Computed values

* MoReS3Te (P3m1): r²SCAN density of states within about 0.2 eV of the Fermi energy 0.350 states/eV per atom
* C54 TiSi2 (Fddd): LDA density of states within about 0.2 eV of the Fermi energy 0.361 states/eV per atom
* KLaV2O6 (P4/mmm): PBE density of states within about 0.2 eV of the Fermi energy 0.305 states/eV per atom, maximum local spin moment 0.706 Bohr magnetons
* orthorhombic palladium monosilicide: PBE density of states within about 0.2 eV of the Fermi energy 0.289 states/eV per atom
* VNbTi₂Si₄ (Pmm2): TPSS density of states within about 0.2 eV of the Fermi energy 0.609 states/eV per atom
* L12 Ni3Fe (Pm-3m), +2% biaxial strain in the (001) plane: LAK density of states within about 0.2 eV of the Fermi energy 0.518 states/eV per atom, spin polarisation near the Fermi level -50.87 %, maximum local spin moment 3.342 Bohr magnetons, energy relative to the unstrained structure 6.358 meV/atom, avg. in-plane stress (+ = tension) 4.410 GPa; vs observed: unstrained Ni3Fe (Pm-3m): ordered moment = 2.75 μB (for Fe, neutron diffraction)
* AlCuTi₂ (Pmmm), sheared by +3% between the [001] and [100] axes: PBEsol density of states within about 0.2 eV of the Fermi energy 0.965 states/eV per atom, energy relative to the unstrained structure 1.844 meV/atom, shear component of the stress tensor 1.307 GPa
* CsCl-type lithium auride: PBEsol density of states within about 0.2 eV of the Fermi energy 0.248 states/eV per atom
* FeCo (Pm3̄m): LDA density of states within about 0.2 eV of the Fermi energy 0.835 states/eV per atom, spin polarisation near the Fermi level -68.46 %, maximum local spin moment 2.565 Bohr magnetons; vs observed: ordered moment = 2.9 μB (for Fe)
* diindium sulfide (Pn3̄m): PW91 (remark: doubtful) density of states within about 0.2 eV of the Fermi energy 0.662 states/eV per atom
* PdPt₃Ge₂Si₂ (Pm), +3% biaxial strain parallel to (001): r2SCAN+rVV10 density of states within about 0.2 eV of the Fermi energy 0.224 states/eV per atom
* NiFe₂ (I4/mmm): LDA density of states within about 0.2 eV of the Fermi energy 0.832 states/eV per atom, mean Fermi speed 3.503 10⁵ m/s, spin polarisation near the Fermi level -34.65 %, maximum local spin moment 2.518 Bohr magnetons
* Al₄Pt (I4/m): WC density of states within about 0.2 eV of the Fermi energy 0.377 states/eV per atom
* Al₈ZrCa (C2/m), at the lattice parameters of BaZrAl₈: PBEsol density of states within about 0.2 eV of the Fermi energy 0.426 states/eV per atom
* Bi₂VMn (P3̄m1): r²SCAN density of states within about 0.2 eV of the Fermi energy 0.563 states/eV per atom, mean Fermi speed 3.785 10⁵ m/s, spin polarisation near the Fermi level 71.99 %, maximum local spin moment 3.906 Bohr magnetons
* CuAl (P1̄), uniaxial strain ε = +2% along [001]: PW91 density of states within about 0.2 eV of the Fermi energy 0.220 states/eV per atom